Simulation summary

1. Li3P (Fm-3m): PW91 shear modulus (Hill average) 36.58 GPa, Young's modulus (Hill average) 86.06 GPa, elastic constant C11 66.53 GPa, elastic constant C12 33.18 GPa, elastic constant C44 61.45 GPa
2. TaC (P6₃/mmc, #194), at a pressure of 10 GPa: r2SCAN+rVV10 density of states at the Fermi level 0.292 states/eV per atom, mean Fermi velocity 6.722 10⁵ m/s
3. PtTiS₄ (P2/m, #10), at a pressure of 3 GPa: revTPSS calculated band gap 0.0 eV
4. Sn₆CoAu₅ (P3̄m1, #164): SevenNet-0 (machine-learned potential) volume 23 Å³/atom
5. MnP-type NiGe, biaxially strained by +1.6% in the (001) plane: PET-OMAD-S (machine-learned potential) volume 13 Å³/atom; vs experiment: unstrained NiGe (Pnma): volume 13.40 Å³/atom (diffraction)
6. Nb₃TaAs₂N₂ (Pmm2, #25): SevenNet-l3i5 (machine-learned potential) (remark: doubtful: it relaxed to a cell whose proportions differ from the given one's by over 8%) lowest optical phonon at the zone centre (negative if imaginary) -52.18 cm⁻¹
7. Pb₂NCl (R3̄m, #166): LDA bulk modulus 71 GPa
8. B1 AlN: PBE density 4.046 g/cm³, mean distance to the nearest neighbour 2.034 Å, lattice constant a 4.067 Å, mean distance from the Al site to its 6 nearest neighbours 2.034 Å; vs experiment: a = 4.045 Å (powder); AlN (point group 6mm, P63mc): density 3.26 g/cm³
9. SnTiCs₄Cl₁₂ (P4/mmm, #123): PET-MAD-S 1.6 (machine-learned potential) lowest optical phonon at the zone centre (negative if imaginary) 40.85 cm⁻¹
10. Cu₄Ni₃ (C2/m, #12): PET-OMat-S (machine-learned potential) (remark: without LO-TO splitting) highest zone-center phonon frequency 276 cm-1
11. cubic perovskite NbBaO₃ (Pm3̄m, #221), shear strain of +4.5% between the [110] and [001] directions: PBEsol density of states within about 0.2 eV of the Fermi level 0.246 states/eV per atom, energy relative to the unstrained cell 6.847 meV/atom, shear stress 3.661 GPa
12. Zr₂Cu (C2/m, #12), biaxially strained by -2.4% in the (010) plane: r2SCAN+rVV10 density of states within about 0.2 eV of the Fermi level 0.930 states/eV per atom
13. ZnSn₂MgO₄ (P4mm, #99): PBE+D3(BJ) mean electron effective mass 0.38 m_e
14. Zn₂CdMgS₄ (P3m1, #156): PBE+D3(BJ)+U calculated band gap 1.9 eV
15. AgAlTe2 (I-42d), +1.5% biaxial strain in the (001) plane: PBE mean electron effective mass 0.10 m_e
16. Ti2SiGeO8 (Immm): PBEsol hole mass (harmonic mean over directions) 1.680 m_e
17. InSbSTe₂ (R3m, #160), constrained to the BiSbSTe₂ lattice: PBEsol mean distance to the nearest neighbour 2.917 Å, mean distance from the In site to its 6 nearest neighbours 2.938 Å
18. NiPdGeSi (Pmc2₁, #26), -2.4% [100] uniaxial strain: PET-OMat-S (machine-learned potential) volume 14 Å³/atom
19. InSe (Pnnm), on the lattice of InS: PBEsol bulk modulus 60 GPa; vs experiment: unstrained InSe (γ, R3m): bulk modulus 24 GPa (single crystal, single-crystal XRD)
20. Ti₅NbO₁₂ (C2/m, #12): PBEsol volume 11 Å³/atom
21. WS₂ (P6₃/mmc, #194), +1.5% [11̄00] uniaxial strain: PET-OMat-S+D3(BJ) (machine-learned potential) volume 18 Å³/atom; vs experiment: unstrained WS2 (P63/mmc): volume 17.68 Å³/atom (diffraction)
22. MnAlSr₂O₅F (Pmmm, #47): r2SCAN (remark: not the ground state; doubtful: it includes the strain energy of another functional's geometry) formation energy -3.1 eV/atom
23. Al₂Zr₅C₃ (R3̄m, #166), biaxially strained by -1.5% in the (0001) plane: SevenNet-l3i5 (machine-learned potential) energy relative to the unstrained cell 6.310 meV/atom, mean in-plane stress, positive in tension -4.160 GPa
24. AlGaPSb (Pm, #6): PBE0 calculated band gap 1.6 eV
25. AlB2-type ScB₂, -1.5% [11̄00] uniaxial strain: r2SCAN calculated band gap 0.0 eV; vs experiment: unstrained ScB2 (P6/mmm): band gap 0 eV (a metal, no gap)
26. Sn₃Si₄Ge₇ (R3m, #160), biaxially strained by +1.5% in the (0001) plane: PBE strain normal to the (0001) plane -0.570 %
27. SrCO3 (R-3c), on the lattice of CaCO3: PBE0 calculated smallest direct gap 8.046 eV
28. MnFeNi6 (P4/mmm), -2.4% biaxial strain in the (110) plane: PBE volume 11 Å³/atom
29. BaSnHfTiO6 (F-43m): RPBE (remark: without LO-TO splitting) highest zone-center phonon frequency 758 cm-1
30. Pd₂GeSi (P2₁, #4), biaxially strained by +2.4% in the (001) plane: PET-OMat-S (machine-learned potential) volume 16 Å³/atom
31. TaNb2C3 (Immm), -2.25% uniaxial strain along [001], other dimensions held: LAK density of states within about 0.2 eV of the Fermi level 0.310 states/eV per atom
32. L12 Co₃Pd: PBEsol (remark: doubtful: it includes the strain energy of another functional's geometry) formation energy 0.1 eV/atom